{"formula": "ZrSn2S2Se4", "sg": "P3m1", "case": "-1.2% uniaxial strain along [0001]", "xc": "r2SCAN+D3(BJ)", "theoretical band-gap energy [eV]": 0.86}
{"formula": "AsLu2O2SbZn2", "sg": "P4mm, no. 99", "xc": "r²SCAN", "remark": "doubtful", "hole conductivity effective mass (directional harmonic mean) [m₀]": 0.308}
{"formula": "Sn3S5Te", "sg": "P3m1", "case": "on the lattice of Zr3S5Te", "xc": "rev-vdW-DF2", "electronic density of states near the Fermi level (within about 0.2 eV) [states/eV per atom]": 0.183}
{"formula": "TaSn2", "sg": "I4/mcm", "xc": "WC", "ΔHf [eV atom⁻¹]": -0.02}
{"formula": "cubic BaFeO3", "sg": "Pm-3m, no. 221", "case": "+2.4% biaxial strain in the (111) plane", "xc": "HISS", "V/N [Å³/atom]": 12.6, "measured": "unstrained BaFeO3 (R3m): volume 13.08 Å³/atom (293 K, diffraction)"}
{"formula": "NaIn2I3", "sg": "Immm", "case": "-3% biaxial strain in the (010) plane", "xc": "DFT-LDA", "V/N [Å³/atom]": 33.5}
{"formula": "Ba4SrTe5", "sg": "I4/mmm", "xc": "r²SCAN", "remark": "without LO-TO splitting", "highest-frequency Γ mode without LO–TO splitting [1/cm]": 131}
{"formula": "FeTi4", "sg": "I4/m, no. 87", "xc": "PET-OMat-S (machine-learned potential)", "Voigt–Reuss–Hill shear modulus [GPa]": 26.01, "E_VRH [GPa]": 72.90, "elastic stiffness c11 [GPa]": 176.8, "elastic stiffness c12 [GPa]": 103.4, "elastic stiffness c13 [GPa]": 83.23, "elastic stiffness c33 [GPa]": 217.9}
{"formula": "CdPt2Y2", "sg": "C2/m, no. 12", "xc": "optB86b-vdW", "theoretical band-gap energy [eV]": 0.00}
{"formula": "anatase O2Ti", "xc": "DD-RSH-CAM", "theoretical band-gap energy [eV]": 4.65, "measured": "band gap 3.3 eV (anatase)"}
{"formula": "Pb4SbSe2Br", "sg": "I4/mmm", "xc": "DFT-LDA", "theoretical band-gap energy [eV]": 0.00}
{"formula": "CuNi2Zn4", "sg": "I4/mmm, no. 139", "xc": "r²SCAN", "a [Å]": 5.778, "length of lattice vector c [Å]": 5.503, "density ρ [g/cm3]": 7.998, "average distance from each atom to its closest neighbor [Å]": 2.463}
{"formula": "orthorhombic ZnSiN2", "sg": "Pna21", "case": "+1% biaxial strain in the (001) plane, other dimensions held", "xc": "HSE", "theoretical band-gap energy [eV]": 4.69}
{"formula": "Ca3NSb", "sg": "Pm-3m", "case": "at 1.5 GPa", "xc": "GGA-PBEsol", "theoretical band-gap energy [eV]": 0.29}
{"formula": "Sr2Pt2GaGe", "sg": "P4mm", "xc": "SevenNet-l3i5 (machine-learned potential)", "remark": "doubtful: it relaxed to a cell whose proportions differ from the given one's by over 8%", "Voigt–Reuss–Hill shear modulus [GPa]": 12.56, "E_VRH [GPa]": 33.70, "elastic stiffness c11 [GPa]": 72.50, "elastic stiffness c12 [GPa]": 32.09, "elastic stiffness c13 [GPa]": 28.01, "elastic stiffness c33 [GPa]": 32.43}
{"formula": "LaScAl2", "sg": "P4/mmm", "xc": "HSE", "electronic density of states near the Fermi level (within about 0.2 eV) [states/eV per atom]": 0.406, "average Fermi velocity [10⁵ m/s]": 5.072}
{"formula": "LiSb3O4Cl2", "sg": "Amm2", "xc": "DD-RSH-CAM", "theoretical band-gap energy [eV]": 3.46}
{"formula": "AsNiSb", "sg": "Pmn21, no. 31", "xc": "PET-OMat-S (machine-learned potential)", "minimum optical phonon frequency ω_min at the Γ point (imaginary modes negative) [1/cm]": 92.94}
{"formula": "IrRhW2", "sg": "Cmmm, no. 65", "xc": "HSE12s", "theoretical band-gap energy [eV]": 0.00}
{"formula": "AlPtSi", "sg": "F-43m, no. 216", "xc": "PET-OMAD-S (machine-learned potential)", "compression modulus [GPa]": 146}
{"formula": "TiGeSi", "sg": "P4/mmm", "xc": "GGA-PBEsol", "ΔHf [eV atom⁻¹]": -0.40}
{"formula": "GaAlN2", "sg": "I-42d", "case": "+2.4% biaxial strain in the (100) plane", "xc": "PBEsol on HSE06 bands+SOC", "remark": "doubtful", "mean mobility of holes parallel to the strained plane at 300 K [cm²/Vs]": 63.32, "measured": "Al0.5Ga0.5N (alloy, wurtzite, P63mc): hole mobility 2.7 cm²/(V s) (film, 2.2e+17 carriers per cm³, p-type, Mg-doped, on AlN/sapphire template)"}
{"formula": "MgSe2Zn", "sg": "Pmn21, no. 31", "xc": "SevenNet-0 (machine-learned potential)", "isotropic aggregate VS [km/s]": 1.879, "θD from elastic constants [K]": 211.6}
{"formula": "Ge3Si", "sg": "R3m, no. 160", "case": "+1.5% biaxial strain in the (0001) plane", "xc": "rev-vdW-DF2", "V/N [Å³/atom]": 23.6}
{"formula": "Nb2Pd", "sg": "I4/mcm, no. 140", "case": "-2.4% biaxial strain in the (001) plane", "xc": "r²SCAN", "strain along the (001) plane normal [%]": 1.883}
{"formula": "K2MnCl5Br", "sg": "I4mm", "xc": "optB88-vdW", "magnetic moment [Bohr magnetons per atom]": 0.33}
{"formula": "rhombohedral KNbO3", "case": "+0.5% uniaxial strain along [1-100]", "xc": "GGA-PBEsol", "remark": "doubtful: the cells may differ in a second way, such as a distortion that only some of them made, so their differences needn't come from the stated change", "theoretical minimum direct energy gap [eV]": 3.024}
{"formula": "Au3NbS2SeTe", "sg": "Cm, no. 8", "xc": "HISS", "CBM effective mass [m₀]": 0.34}
{"formula": "NbCo3Al2", "sg": "P4/mmm", "case": "at 20 GPa", "xc": "v2-sregTM", "theoretical band-gap energy [eV]": 0.00}
{"formula": "V2Mo2SSe7", "sg": "P3m1", "xc": "rVV10", "compression modulus [GPa]": 47}
{"formula": "Cd2MgO4Zn", "sg": "Amm2, no. 38", "xc": "r²SCAN", "CBM effective mass [m₀]": 0.17}
{"formula": "B2CIr2La", "sg": "I4/mmm, no. 139", "xc": "r²SCAN", "electronic density of states near the Fermi level (within about 0.2 eV) [states/eV per atom]": 0.378, "direction-averaged ωp [eV]": 4.792, "basal-plane Drude plasma energy ħω_p [eV]": 5.257, "bare c-axis plasma frequency ωp,c [eV]": 3.690, "bulk resistivity × MFP, directional mean [10⁻¹⁶ Ω m²]": 12.69, "basal-plane ρλ [10⁻¹⁶ Ω m²]": 11.14}